First-principles data

Task: estimate the MGGAC result for TiMoS2Se2 [P3m1] (ε = +3% along [11-20], all other strain components zero).
Answer: DOS near E_F (about ±0.2 eV) 0.266 states/eV per atom

Task: estimate the r2SCAN meta-GGA result for Zr3Au2In [P4/mmm] (ε = +2% along [001], all other strain components zero).
Answer: DOS near E_F (about ±0.2 eV) 0.875 states/eV per atom and stress along the uniaxial loading direction (positive for tension) 3.454 GPa

Q: What does SevenNet-0 (machine-learned potential) give for SrMg2AgSi [I4mm]?
A: The E_f is -0.3 eV atom⁻¹.

Task: estimate the SevenNet-l3i5 (machine-learned potential) result for CrFeAl [I4mm] (remark: doubtful: it relaxed to a cell whose proportions differ from the given one's by over 8%; without LO-TO splitting).
Answer: highest phonon wavenumber at q = 0 (without LO–TO splitting) 393 cm-1

Q: What does DFT (PBEsol) give for HfAu4Cd [C2/m]?
A: The K_0 is 145 GPa.

Q: What does r2SCAN meta-GGA give for H4MnNBr3 [P6_3] (remark: not the ground state)?
A: The mass density is 3.204 g/cc, the mean distance to the closest neighbouring atom is 1.671 Å, the lattice parameter along the a axis is 7.535 Å, the lattice parameter c is 6.592 Å and the average of the 6 shortest interatomic distances from the Mn site is 2.691 Å.

Q: What does r2SCAN meta-GGA give for Hf2NiCu3AlGa [P3m1]?
A: The lattice parameter along the a axis is 4.139 Å, the lattice parameter c is 15.81 Å, the mass density is 9.953 g/cc, the mean distance to the closest neighbouring atom is 2.515 Å, the shortest Ga–neighbor distance in the first coordination shell is 2.460 Å and the maximum first-shell bond length around gallium is 2.520 Å.

Task: estimate the DFT (PBEsol) result for In5Al2Sb7 [I-4m2].
Answer: E_f -0.1 eV atom⁻¹

Q: What does DFT (PBEsol) give for Zn3Hg5Se4Te4 [P3m1] (ordered Cm structure with 50% unlike-atom pairs)?
A: The K_0 is 49 GPa.

Q: What does LAK give for ZrGeSi2O8 [Pm]?
A: The direction-averaged hole mass m_h (harmonic mean) is 1.703 m_0.

Q: What does r2SCAN-L give for Hf2TaVSi4 [Pmm2]?
A: The DOS near E_F (about ±0.2 eV) is 0.507 states/eV per atom.

Task: estimate the HSE06+D3(BJ) result for InSb3S2Se2Te2 [Cm] (in the unit cell of BiSb3S2Se2Te2).
Answer: calculated minimum direct energy gap 0.662 eV

Task: estimate the r2SCAN meta-GGA result for SrCu2O3 [Cmmm].
Answer: lattice parameter along the a axis 3.932 Å, unit-cell edge length b 11.50 Å, lattice parameter c 3.516 Å, mass density 5.486 g/cc, mean distance to the closest neighbouring atom 2.019 Å and shortest Cu–neighbor distance in the first coordination shell 1.895 Å
Experimentally, SrCu2O3 (Cmmm) has a = 3.931, b = 11.563, c = 3.493 Å (powder, diffraction, on the paper's own axes).

Task: estimate the r2SCAN+D3(BJ) result for C12H12N2Te2 [P-1].
Answer: volume 11 A^3/atom
In experiments on C12H12N2Te2 (P-1), the volume is 11.63 Å³/atom (93 K, diffraction).

Task: estimate the HSE06 hybrid DFT result for In3BAs2Sb2 [P3m1] (remark: doubtful: it includes the strain energy of another functional's geometry).
Answer: E_f 0.2 eV atom⁻¹

Task: estimate the MACE-MPA-0 (machine-learned potential) result for Ni5AgIn9 [P31m] ((0001) biaxial strain, ε = +1%).
Answer: ΔE vs. the undeformed cell 1.814 meV atom⁻¹ and average in-plane normal stress (+ tensile, − compressive) 1.504 GPa